Compound; Symmetry; System; Method; V/N [Å³ per atom]; expt.
Y2TeS; R3m; -; r2SCAN meta-GGA; 25; -
KLuO2; P6_3/mmc, #194; -; DFT-LDA; 14; -
Pb2ZnS3; Immm, #71; -; r2SCAN meta-GGA; 23; -
Sc2CH2; P-3m1, #164; (0001) plane strained biaxially by +1%; AM05; 11; -
InGa2TeSe2; P3m1; +1.2% biaxial strain in the (0001) plane; MACE-MPA-0+D3(BJ) (machine-learned potential); 28; -
Ba2GeO4; I4/mmm; -; PET-OMAD-S (machine-learned potential); 15; -
InAlS3; R3m, #160; (0001) plane strained biaxially by +2.25%; PET-OMat-S+D3(BJ) (machine-learned potential); 22; -
Ti3Sn; Pm-3m, #221; (001) plane strained biaxially by +1.6%; DFT (PBEsol); 17; -
SrYZn4; Immm, #71; -; rev-vdW-DF2; 22; -
ordered Pd5Zn0.5Hg0.5; C2/m, #12; -; GAM; 16; -
NaLiRaSnSe4; I-4; +2.4% uniaxial strain along [001]; r2SCAN meta-GGA; 30; -
ordered SnSe0.25Te0.75; Pmmm, #47; -; HSE06 hybrid DFT; 31; -
ScAgSeTe; R-3m, #166; -; DFT (PBEsol); 24; -
MoP; Cmcm, #63; -; optB88-vdW; 14; MoP (P-6m2): volume = 14.35 Å³/atom (diffraction)
Zr2InB2; Cmmm; -; HSE06 hybrid DFT; 15; -
NbW; Cmmm, #65; -; PET-OMAD-S (machine-learned potential); 17; -
RhClBr2; C2/m; -; SCAN+rVV10; 25; -
Ba2Ir2CoRhB4; C222, #21; -; HSE06 hybrid DFT; 17; -
CuZr2As3; P-4m2; -; HSE06 hybrid DFT; 18; -
MgSnSe2; R-3m, #166; P = 2 GPa; SOGGA; 22; -
Zr3NiO; Cmcm, #63; -; HSE06 hybrid DFT; 16; -
rock-salt SnSe; Fm-3m; -4.5% uniaxial strain along [111]; DFT (PBEsol); 26; unstrained SnSe (Fm-3m): volume = 27.27 Å³/atom (diffraction)
Cs2TeCl4I2; I4/mmm, #139; P = 4.5 GPa; r²SCAN+D3(BJ)-ATM; 30; -
BaSb2O6; Pbam; -; HSE06 hybrid DFT; 14; BaSb2O6 (P-31m): volume = 15.59 Å³/atom (294 K, diffraction)